First-principles data

Crystal	Space group	Case	Theory	Remark	Result	measured
Pb3Ge5S3Se5	-	sheet	optB88-vdW	doubtful	electron affinity 4.38 eV	-
monoclinic ordered Sn0.375Si0.625	No. 8	-3.6% uniaxial deformation along [100], cell otherwise fixed	LAK	doubtful	density of states within about 0.4 eV of the Fermi level 0.077 states/eV per atom	-
wurtzite GaN	P63mc	-	DFT-LDA	-	volume 11.1 Å³/atom	volume = 11.52 Å³/atom (diffraction)
orthorhombic Cs2HgGeCl6	No. 38	-	PET-OMAD-S (machine-learned potential)	-	energy of formation -1.32 eV/atom	-
W3NbS4Te4	Pm	-2.4% biaxial strain in the (010) plane	PBE+D3(BJ)	-	density of states within about 0.4 eV of the Fermi level 0.333 states/eV per atom; energy relative to the unstrained cell 8.449 meV/atom; mean in-plane stress, positive in tension -2.869 GPa	-
orthorhombic ordered PbZr0.5Ti0.5O3	No. 25	under biaxial strain of -0.8% in the (001) plane	DFT (PBEsol)	doubtful	hole mass (harmonic mean over directions) 0.505 m_e	-
AgInMo2O8	I-4	-	DFT (PBEsol)	-	mean electron mass 0.96 m_e	-
wurtzite BeSe	P63mc	-1.5% biaxial strain in the (0001) plane	DFT (PBEsol)	-	static permittivity 7.6	-
trigonal PbGeSi2O8	No. 156	-	MACE-MPA-0 (machine-learned potential)	-	energy of formation -1.93 eV/atom	-
scheelite-type sodium rhenate(VII)	-	under biaxial strain of +3.6% in the (001) plane	MACE-MPA-0 (machine-learned potential)	-	energy relative to the unstrained cell 3.448 meV/atom; mean in-plane stress, positive in tension 1.028 GPa	-
BiSbS3	-	2D sheet	HSE06 hybrid DFT	-	ionization energy 6.38 eV	-
rhombohedral cadmium zirconate	No. 161	-	DFT (PBEsol)	-	volume 12.8 Å³/atom	-
stannite-type CuZn2GaS4	-	+1% strain applied along the [001] axis	r2SCAN meta-GGA	without LO-TO splitting	top optical phonon 354 cm-1	-
MgZn2O3	P3m1	-	SevenNet-0 (machine-learned potential)	-	volume 12.3 Å³/atom	-
rhombohedral CGe2Si5	No. 160	-	DFT-LDA	-	calculated band gap 0.00 eV	-
triclinic ordered LiAl0.25Ga0.75O2	No. 1	under biaxial strain of -2.4% in the (001) plane	PET-OMAD-S+D3(BJ) (machine-learned potential)	-	volume 10.1 Å³/atom	-
chromium diselenide	-	2D sheet, in-plane uniaxial ε = +4%, ⊥ shortest lattice translation, other dimensions kept constant	DFT (PBE)	-	net moment 0.71 μB/atom	-
titanium aluminium carbide 312 MAX phase	-	+1% strain applied along the [11-20] axis	DFT-LDA	-	density of states within about 0.4 eV of the Fermi level 0.327 states/eV per atom	-
rhombohedral octalithium plumbate	No. 148	-	revTPSS	doubtful: it includes the strain energy of another functional's geometry	energy of formation -1.74 eV/atom	-
orthorhombic PtNiGeSi	No. 31	under biaxial strain of +2.25% in the (100) plane	DFT (PBEsol)	-	volume 14.3 Å³/atom	-
HgZn3S4	Pm	at 4.5 GPa	PBE+D3	-	volume 20.1 Å³/atom	-
orthorhombic SrYCoO4	No. 65	Amm2 chemical order, 67% hetero-pairs	MACE-MPA-0 (machine-learned potential)	-	volume 12.7 Å³/atom	-
cadmium(II) oxide	-	2D sheet, isotropic in-plane strain of -2.4%	HSE06 hybrid DFT	-	ionization energy 4.54 eV	-
rutile ferrous fluoride	-	+1% strain applied along the [001] axis	SevenNet-0 (machine-learned potential)	without LO-TO splitting	top optical phonon 370 cm-1	unstrained FeF2 (P42/mnm): highest zone-centre phonon = 496 cm⁻¹ (polarized Raman scattering at room temperature)
Ta	Fm-3m	-	DFT (PBE)	-	density of states within about 0.2 eV of the Fermi level 1.227 states/eV per atom; mean Fermi velocity 5.522 10⁵ m/s	-
trigonal In3Ga3P5As	No. 156	-	DFT (PBE)	-	lowest optical phonon at the zone centre (negative if imaginary) 31.66 cm⁻¹	-
cubic BaSrZrSnO6	No. 216	-	rVV10	-	energy of formation -2.96 eV/atom	-
In2AlAs2Sb	Imm2	-	r2SCAN meta-GGA	-	hole mass (harmonic mean over directions) 0.096 m_e	-
NaZn2Ge2	I4/mmm	-2% uniaxial strain along [001]	DFT (PBEsol)	-	volume 18.5 Å³/atom	-
trigonal IrPtO4	No. 164	(0001) in-plane biaxial strain of +1.6%, no out-of-plane cell relaxation	r²SCAN+rVV10	-	calculated band gap 0.00 eV	-
hexagonal aluminium phosphide	No. 187	-	GFN1-xTB (tight binding)	-	volume 18.2 Å³/atom	-
cubic cesium lead trifluoride	No. 221	under biaxial strain of +2% in the (001) plane	MACE-MPA-0 (machine-learned potential)	-	lowest optical phonon at the zone centre (negative if imaginary) -52.94 cm⁻¹	-